Calculated properties

Within PET-OMAD-S+D3(BJ) (machine-learned potential), orthorhombic Ga$_2$B$_4$N$_3$P$_3$ [No. 38] is found to have an E$_{form}$ of -0.08 eV/atom.

Within optB88-vdW, α-lead dioxide (remark: doubtful: it relaxed to a cell whose proportions differ from the given one's by over 8%) is found to have a calculated band gap E$_g$ of 0.00 eV. In experiments on PbO2 (β, P42/mnm), the optical gap is 1.7 eV.

rhombohedral PbAl$_2$ZrO$_6$ [No. 155] was studied in SCAN, where its volume equals 10.3 A^3/atom.

Within DFT (PBEsol), LiZnN [P21/c] is found to have an effective mass of electrons of 0.14 m₀.

Within DFT (PBEsol), monoclinic RuCoSi$_2$ [No. 4] ((001) plane strained biaxially by -3%, remaining dimensions unchanged) is found to have an average distance from each atom to its closest neighbor of 2.292 Å, a shortest Co–neighbor distance in the first coordination shell of 2.282 Å and a largest Co–ligand distance in the first coordination shell of 2.799 Å.

Within GFN1-xTB (tight binding), trigonal ordered Si$_{0.5}$Ge$_{0.5}$ [No. 156] ((0001) plane strained biaxially by +1.5%, remaining dimensions unchanged) is found to have a calculated lowest direct bandgap of 1.146 eV.

Within DFT (PBEsol), HgSO4 [F-43m] (at 2 GPa) is found to have a hole conductivity effective mass (directional harmonic mean) of 5.497 m₀.

Within MACE-MPA-0 (machine-learned potential), rhombohedral ordered Al$_{0.5}$Ga$_{0.5}$F$_3$ [No. 148] (+2.25% (0001) biaxial strain) is found to have a ΔE vs. the undeformed cell of 1.588 meV per atom and a ⟨σ$_∥$⟩ (tension positive) of 0.928 GPa.

tetragonal HfNbN$_2$ [No. 123] was studied in DFT (PBE), where its E$_{form}$ equals -1.36 eV/atom.

Within WC, Ti2SiGe [Pmmm] is found to have a density of states N(E) averaged over approximately E$_F$ ± 0.2 eV of 0.610 states/eV per atom.

Within GFN1-xTB (tight binding), hexagonal gallium phosphide [No. 194] is found to have a volume of 18.9 A^3/atom. Experimentally, GaP (F-43m) has a volume of 20.24 Å³/atom (diffraction).

C16 Zr$_2$Fe (+1.5% strain applied along the [100] axis) was studied in PET-OMat-S (machine-learned potential), where its ΔE vs. the undeformed cell equals 0.660 meV per atom and its longitudinal stress in uniaxial tension (+) or compression (−) equals 0.688 GPa.

Re [P63/mmc] (+3% uniaxial strain along [0001], other dimensions held) was studied in EAM (force field), where its lowest zone-centre optic mode frequency (negative when imaginary) equals 85.25 cm⁻¹.

Within DFT-LDA, tetragonal Fe$_5$Pd$_4$Pt [No. 123] is found to have a density of states N(E) averaged over approximately E$_F$ ± 0.2 eV of 0.678 states/eV per atom, a spin polarization near the Fermi level of -49.62 % and a highest spin moment of any atom of 2.805 μB.

rhombohedral ordered Sn$_{0.1}$Si$_{0.4}$Ge$_{0.5}$ [No. 160] (+2% (0001) biaxial strain) was studied in DFT (PBEsol), where its density of states N(E) averaged over approximately E$_F$ ± 0.2 eV equals 0.049 states/eV per atom, its ΔE vs. the undeformed cell equals 8.127 meV per atom and its ⟨σ$_∥$⟩ (tension positive) equals 2.985 GPa.

SrCaZrTiO6 [I-4] (-1% uniaxial strain along [100]) was studied in PET-MAD-S 1.6+D3(BJ) (machine-learned potential), where its ΔE vs. the undeformed cell equals 0.837 meV per atom and its longitudinal stress in uniaxial tension (+) or compression (−) equals -2.186 GPa.

Within GLLB-SC, tetragonal ordered Sc$_{0.5}$Ga$_{0.5}$N [No. 115] (+4.5% strain along the [100] axis, no transverse cell relaxation) is found to have an effective mass of electrons of 0.29 m₀.

Within PW91, cubic FeCo [No. 221] (keeping the TiCo lattice) is found to have a calculated band gap E$_g$ of 0.00 eV. When unstrained FeCo (phase not stated) is measured, the band gap is 0 eV (metallic, no gap).

monoclinic ordered Sn$_{0.5}$Ge$_{0.25}$Si$_{0.25}$ [No. 11] was studied in r2SCAN meta-GGA (remark: doubtful: the gap is so narrow that the bands may be inverted), where its effective mass of electrons equals 0.08 m₀.

Within r2SCAN meta-GGA, orthorhombic Sr$_2$CaMn$_3$O$_6$ [No. 69] is found to have a magnetic moment per atom of 0.00 Bohr magnetons per atom.

cubic potassium molybdate [No. 227] was studied in HSE06@PBE, where its calculated band gap E$_g$ equals 6.44 eV.

LaZn5 [P6/mmm] (-2.4% biaxial strain in the (0001) plane, other dimensions held) was studied in DFT (PBEsol), where its density of states N(E) averaged over approximately E$_F$ ± 0.2 eV equals 0.360 states/eV per atom and its ⟨σ$_∥$⟩ (tension positive) equals -5.322 GPa.

Within WC, rock-salt indium antimonide [No. 225] (remark: doubtful: it includes the strain energy of another functional's geometry) is found to have an E − E$_{WZ}$ of 67.35 meV per atom.

Within r2SCAN meta-GGA, cubic lead selenide [No. 225] (keeping the PbS lattice) is found to have a G$_{Hill}$ of 35.62 GPa, an E$_{Hill}$ of 92.82 GPa, a c$_{11}$ of 199.0 GPa, a c$_{12}$ of 18.28 GPa and a c$_{44}$ of 16.85 GPa. In experiments on unstrained PbSe (Fm-3m), the shear modulus is 25.3 GPa (300 K, ultrasonic pulse-echo), the Young's modulus is 65.2 GPa (300 K, ultrasonic pulse-echo) and the C11 is 123.7 GPa (300 K). In experiments on unstrained PbSe (cubic, Fm-3m), the C44 is 15.53 GPa (single crystal, 298 K). In experiments on unstrained PbSe (rock salt, Fm-3m), the C12 is 19.8 GPa (195.8 K).

monoclinic Sc$_2$InGaSiO$_8$ [No. 8] was studied in DFT (PBEsol), where its volume equals 11.3 A^3/atom.

Within r2SCAN meta-GGA, cubic AuMnSn [No. 216] is found to have a volume of 21.3 A^3/atom.

Within PET-OMat-S (machine-learned potential), hexagonal AuCuSn$_2$ [No. 187] (-2% strain applied along the [1-100] axis) is found to have a ΔE vs. the undeformed cell of 1.318 meV per atom and a longitudinal stress in uniaxial tension (+) or compression (−) of -0.973 GPa.

hexagonal Cd$_3$Y$_2$Al$_3$ [No. 187] was studied in PET-OMat-S (machine-learned potential), where its lowest zone-centre optic mode frequency (negative when imaginary) equals -96.28 cm⁻¹.

Within PBE+D3(BJ), TiMoS2Se2 [P3m1] is found to have a calculated density of 5.335 g/cc, an average distance from each atom to its closest neighbor of 2.451 Å, an a-axis length of 3.286 Å, a c of 12.18 Å and a mean Ti-site bond distance (CN = 6) of 2.471 Å.

Si7C [P-43m] was studied in DFT (PBE), where its a-axis length equals 5.194 Å, its calculated density equals 2.471 g/cc and its average distance from each atom to its closest neighbor equals 2.138 Å.

Within PBE+D3(BJ), TiSSe [P3m1] is found to have a density of states N(E) averaged over approximately E$_F$ ± 0.2 eV of 0.289 states/eV per atom, a G$_{Hill}$ of 23.78 GPa, an E$_{Hill}$ of 59.74 GPa, a c$_{11}$ of 122.8 GPa, a c$_{12}$ of 26.01 GPa and a c$_{13}$ of 14.38 GPa.

Within DFT (PBEsol), MnFe2Ni9 [Cmmm] is found to have an E$_{form}$ of -0.09 eV/atom.